[DFT (PBEsol)] CdZn4S4Se in R3m, (11-20) surface, 3.9 Å film: γ_surf = 0.37 J m-2
[revPBE] hexagonal Co3Ta3Ge2Si in P-62m (remark: doubtful: it includes the strain energy of another functional's geometry): ΔEf = -0.36 eV/atom
[DFT (PBEsol)] Cs2FI in P4/mbm: average ε∞ = 2.867, isotropically averaged refractive index n(λ → ∞) = 1.693, optical birefringence (extraordinary minus ordinary) = 0.073
[DFT (PBE)] cubic NiCoSi in F-43m, Si_Co^{0} center, 24-atom supercell: average DOS within approximately ±0.4 eV of the Fermi level = 1.147 states/eV per atom, spin polarisation of the electronic states near the Fermi level = -49.19 %, total spin moment ms of the cell = 8.718 Bohr magnetons, maximum atom-resolved spin moment = 1.121 Bohr magnetons
[DFT-LDA] Heusler Co2MnSi, V_Co^{0} center, 32-atom supercell: average DOS within approximately ±0.4 eV of the Fermi level = 0.510 states/eV per atom, spin polarisation of the electronic states near the Fermi level = 38.04 %, total spin moment ms of the cell = 37 Bohr magnetons, maximum atom-resolved spin moment = 2.888 Bohr magnetons
[DFT-LDA] orthorhombic Cu2Y in Imma, V_Cu^{0} center, 24-atom supercell: average DOS within approximately ±0.4 eV of the Fermi level = 0.635 states/eV per atom
[PET-OMat-S+D3(BJ) (machine-learned potential)] rhombohedral ordered In0.75Ga0.25N in R3m, In_i^{0} center, 32-atom simulation cell, with respect to the elemental phases: E_form = 5.47 eV
[r2SCAN meta-GGA] rhombohedral In2NAs in R3m: average DOS within approximately ±0.4 eV of the Fermi level = 0.157 states/eV per atom
[DFT (PBE)] CaCO, (100)-cut slab, t ≈ 9 Å, outermost C atoms replaced with B: average DOS within approximately ±0.2 eV of the Fermi level = 0.474 states/eV per atom
[MACE-MPA-0+D3(BJ) (machine-learned potential)] orthorhombic CuLi2O2 in Immm, Li_Cu^{0} center, 25-atom simulation cell, with respect to the elemental phases: E_form = -2.17 eV
[DFT (PBEsol)] In2SbBi in P21/m, (010) surface, 4.8 Å film (remark: doubtful): average DOS within approximately ±0.2 eV of the Fermi level = 0.225 states/eV per atom
[PBE+D3(BJ)] hexagonal MoTaS4 in P-6m2: ΔEf = -1.07 eV/atom
[DFT (PBE)] rhombohedral ordered Cd0.8Hg0.2S in R3m: harmonic average of the effective mass of holes over crystal directions = 0.229 m_e, Voigt–Reuss–Hill shear modulus = 16.95 GPa, E_VRH = 45.97 GPa, C11 = 81.66 GPa, C12 = 41.81 GPa
[MACE-MPA-0 (machine-learned potential)] Zn3SiSe in P3m1, sheet, 1 layer (remark: doubtful: it includes the strain energy of another functional's geometry): ΔEf = 0.04 eV/atom
[DFT (PBE)] triclinic ordered InP0.5As0.5 in P1, Ge_P center (site 3 of 3), sublattice concentration 1/6: energy of substitution = 1.22 eV
[DFT (PBE)] (11-20) hexagonal CuCo surface in P-6m2, d_slab = 4.9 Å: magnetization M = 0.88 μB per atom
[PET-OMat-S (machine-learned potential)] tetragonal IrLaSi3 in I4mm: cell volume per atom = 18.3 A^3/atom; vs observed: volume 18.04 Å³/atom (diffraction)
[DFT (PBEsol)] monoclinic AlCuSi2O6 in C2/c, Ge_Al center, sublattice concentration 1/4: total spin moment ms of the cell = 1 Bohr magnetons, maximum atom-resolved spin moment = 0.278 Bohr magnetons
[PET-OMat-S (machine-learned potential)] tetragonal NiPd2PtSi2 in P-4m2, Ag_Pt center, sublattice concentration 1/4: energy of substitution = 1.72 eV
[r2SCAN meta-GGA] orthorhombic RuSeTe in Pmn21: calculated minimum direct energy gap = 1.081 eV
[DFT-LDA] monoclinic AlGa2Li3O6 in C2/m: calculated minimum direct energy gap = 5.001 eV
[DFT (PBEsol)] trigonal Mg3P2 in P-3m1, V_Mg^{0} center (6-fold site), 30-atom supercell (remark: doubtful: the moment doesn't fit the electron count, so bands are partly filled on this k-mesh): total spin moment ms of the cell = 0.833 Bohr magnetons, maximum atom-resolved spin moment = 0.038 Bohr magnetons
[r2SCAN meta-GGA] wurtzite SiC, V_Si^{0} center, C-rich case, periodic cell with 36 atoms: E_form = 7.19 eV
[PBE0@PBE] (010) monoclinic ZrS2 surface in P21/c, d_slab = 9.5 Å: VBM depth below vacuum = 4.96 eV; vs observed: ZrS2 (P-3m1): ionisation energy 6.9 eV (single crystal, (001) face, photoemission threshold)
[DFT (PBEsol)] (11-20) trigonal Ga3P2As surface in P3m1, d_slab = 7.8 Å: VBM depth below vacuum = 5.21 eV
[DFT (PBEsol)] (001) monoclinic CoIrGeSi surface in P21, d_slab = 9.4 Å: E_vac − EF = 4.99 eV
[DFT-LDA] ordered Hg0.5Zn0.5F2, (100)-cut slab, approximately 10 Å in thickness, {110}-oriented with respect to the parent tetragonal axes: CBM depth below vacuum = 6.65 eV
[DFT (PBEsol)] orthorhombic Ti2Cr2AgCuS8 in Imm2: magnetization M = 0.42 μB per atom
[DFT (PBEsol)] orthorhombic Al8Ni4NbTaTi2 in Fmm2: mean nearest-neighbour (NN) distance of niobium for a coordination number of 14 = 2.806 angstrom
[PET-MAD-S 1.6 (machine-learned potential)] SnSi3 in Fmm2, (010) surface, 19.3 Å film, hydrogen-capped: surface formation energy with respect to the bulk and H2 molecules = 0.385 J m-2
[DFT (PBE)] (001) rocksalt TlBr surface in Fm-3m, d_slab = 16.9 Å: VBM depth below vacuum = 5.42 eV
[RPBE] wurtzite BP: calculated minimum direct energy gap = 2.803 eV; vs observed: BP (F-43m): smallest direct gap 4.25 eV (film, photo- and electroreflectance)